Calculated properties

At the DFT (PBEsol) level, Au1 Fe2 Pd3 (P4/mmm, no. 123) (spins alternating (100) planes) shows a density of states within about 0.4 eV of the Fermi level of 0.935 states/eV per atom, a largest spin moment on one atom of 2.994 μB and an energy relative to the ferromagnetic start of 83.92 meV per Fe atom. At the BEEF-vdW level, Ga1 Y1 (Cmcm, no. 63) (+2% uniaxial strain along [100], other dimensions held) shows a calculated band gap of 0.0 eV. According to HSE06+D3, S1 Se2 Te1 W2 (P3m1, no. 156) (+1.6% biaxial strain in the (0001) plane) has a calculated smallest direct gap of 1.039 eV, an energy relative to the unstrained cell of 7.470 meV/atom and a mean in-plane stress, positive in tension of 3.654 GPa. At the DFT (PBEsol) level, Ag2 Al1 Ga1 Te6 Zn2 (P1, no. 1) shows a shear modulus (Hill average) of 19.24 GPa, a Young's modulus (Hill average) of 51.06 GPa, a Poisson's ratio (Hill average) of 0.327, a longitudinal speed of sound in a polycrystal of 3.618 km/s and a transverse speed of sound in a polycrystal of 1.834 km/s. According to BLYP, Co1 Ni5 Si3 (Amm2, no. 38) (remark: doubtful: it includes the strain energy of another functional's geometry) has an energy of formation of -0.3 eV per atom. According to r2SCAN+rVV10, rock-salt GeS (Fm-3m, no. 225) has a lattice constant a of 5.366 Å, a density of 4.501 g/cm³, a mean distance to the nearest neighbour of 2.683 Å and a shortest distance from Ge to another atom of 2.683 Å. Experiment gives GeS (amorphous) a density of 3.31 g/cm³ (red-brown form, specific gravity). According to TPSS, Ba1 Si2 (P4332, no. 212) (remark: doubtful: the gap is so narrow that the bands may be crossed or inverted) has a calculated smallest direct gap of 0.043 eV. As measured, Ba1 Si2 (Pnma) has a smallest direct gap of 1.39 eV (film, 500 nm, 295 K, direct absorption edge from photocurrent spectrum). According to vdW-DF3-opt2, Al1 C2 Ge1 Mo4 (P-6m2, no. 187) has a volume of 13 Å³ per atom.